GGA-PBEsol run on Fe2TaNbO8 (Imm2) (remark: not the ground state; doubtful: the gap is so narrow that the bands may be inverted) finished: effective mass of electrons = 2.75 m_e
GGA-PBEsol run on TaNb₃P₄ (C2, monoclinic), +3% (001) biaxial strain finished: maximum first-shell bond length around niobium = 2.606 Å, lattice strain Δd/d_0 of the (001) planes = -1.217 %
r2SCAN meta-GGA run on Ta₃AlC₂ MAX phase finished: average DOS within approximately ±0.4 eV of the Fermi level = 0.181 states/eV per atom
GGA-PBE run on WO3 (P4/nmm) finished: V/N = 14.1 Å3/atom; vs measured: volume 13.83 Å³/atom (diffraction)
GGA-PBEsol run on CrBC (P-6m2, hexagonal) finished: calculated bandgap energy = 0.00 eV
PET-OMat-S+D3(BJ) (machine-learned potential) run on W₂S₃Se (P2/m, monoclinic) finished: heat of formation = -0.85 eV/atom
GGA-PBEsol run on Ba₃MgNb₂O₉ (P-3m1, trigonal), at 7.5 gigapascals finished: effective mass of electrons = 0.69 m_e
mBJ run on Al₂TeSe (R3m, rhombohedral) finished: hole effective mass m_h* harmonically averaged over directions = 0.446 m_e
GGA-PBEsol run on AlBiO₄ (I-4, tetragonal) finished: heat of formation = -1.52 eV/atom
PBE+SOC run on PtPd₃Ge₄ (Pm, monoclinic) finished: average DOS within approximately ±0.2 eV of the Fermi level = 0.293 states/eV per atom
PET-OMat-S (machine-learned potential) run on TaNb₂C₃ (Immm, orthorhombic), -0.75% [001] uniaxial strain finished: E(ε) − E(0) = 0.745 meV atom⁻¹, uniaxial stress σ (positive in tension) = -2.839 GPa
PET-MAD-S 1.6 (machine-learned potential) run on TiNbAlC (P-6m2, hexagonal), -0.5% (0001) biaxial strain finished: V/N = 14.0 Å3/atom
DFT-LDA run on Cd₄MnS₅ (R3m, rhombohedral) finished: cell length a = 4.038 Å, c = 49.22 Å, density = 4.766 g/cm³, mean nearest-neighbor separation = 2.449 Å, minimum first-shell coordination distance d_min of S = 2.331 Å, maximum first-shell bond length around sulfur = 2.500 Å
GGA-PBEsol run on Zn₂SSe (P-4m2, tetragonal), -1.6% (001) biaxial strain finished: calculated bandgap energy = 1.55 eV
r2SCAN meta-GGA run on Cr₂ZrCN₂ (I4mm, tetragonal), -2.4% (001) biaxial strain finished: net magnetic moment μ = 0.86 μB/atom
mBJ run on LuAgSe₂ (P2₁2₁2₁, orthorhombic) finished: hole effective mass m_h* harmonically averaged over directions = 0.665 m_e
PBE+U run on RbNiPbO₄ (Pnma, orthorhombic) finished: net magnetic moment μ = 0.00 μB/atom
PET-OMat-S (machine-learned potential) run on Ag₃AuCl₄ (I4/mmm, tetragonal) finished: V/N = 22.2 Å3/atom
GGA-PBEsol run on wurtzite HgTe, -1.5% (11-20) biaxial strain finished: E(ε) − E(0) = 2.753 meV atom⁻¹, ⟨σ_∥⟩ (tension positive) = -0.813 GPa
r2SCAN meta-GGA run on NaCuS (P4/nmm, tetragonal), +3% (001) biaxial strain finished: min. optical phonon freq. at Γ (imag. as negative) = 61.29 cm-1
PET-MAD-S 1.6 (machine-learned potential) run on In₂Ga₃P₅ (R3m, rhombohedral) finished: V/N = 22.4 Å3/atom
GGA-PBE run on Ge₂SSe, 2D sheet finished: EA = 3.30 eV
GGA-PBE run on ScVGe₄ (F222, orthorhombic), +0.5% (010) biaxial strain finished: cell length a = 5.123 Å, lattice parameter b = 8.714 Å, c = 8.973 Å, density = 6.408 g/cm³, mean nearest-neighbor separation = 2.682 Å, minimum first-shell coordination distance d_min of V = 2.688 Å
GGA-PBEsol run on manganite (HMnO₂) finished: hole effective mass m_h* harmonically averaged over directions = 1.683 m_e, max. atomic spin moment m_s = 3.455 μB
GGA-PBEsol run on In₃O₄Br (P4/mmm, tetragonal), cell parameters taken from In₃O₄Cl finished: mean nearest-neighbor separation = 2.278 Å, average of the 22 shortest interatomic distances from the Br site = 3.572 Å
HSE06@PBE run on HgCdS₂ (P3m1, trigonal) finished: calculated E_g (direct) = 1.143 eV
GGA-PBE run on PtPdSi (F-43m) finished: density = 11.62 g/cm³, mean nearest-neighbor separation = 2.482 Å, cell length a = 5.732 Å, average of the 4 shortest interatomic distances from the Pd site = 2.482 Å
GGA-PBEsol run on Sr₂ZrTiO₆ (P4/mmm, tetragonal) finished: calculated E_g (direct) = 2.071 eV
GGA-PBEsol run on Pb₃Zr₂TiO₉ (Pm, monoclinic), -2% (001) biaxial strain finished: maximum first-shell bond length around oxygen = 2.306 Å, lattice strain Δd/d_0 of the (001) planes = 2.922 %
MACE-MPA-0 (machine-learned potential) run on TiNbO₄ (Pca2₁, orthorhombic) finished: G_H = 52.53 GPa, E_Hill = 142.5 GPa, ν (Hill average) = 0.356, longitudinal acoustic velocity (polycrystalline average) = 7.033 km/s, polycrystalline transverse sound velocity = 3.325 km/s, elastic Debye temperature θ_D = 487.6 K
PET-OMAD-S (machine-learned potential) run on ZnTeO₄ (F-43m, cubic) finished: min. optical phonon freq. at Γ (imag. as negative) = -126.5 cm-1
PET-OMat-S (machine-learned potential) run on SrMn2As2 (P-3m1), -2% biaxial strain in the (0001) plane (remark: not the ground state) finished: V/N = 20.6 Å3/atom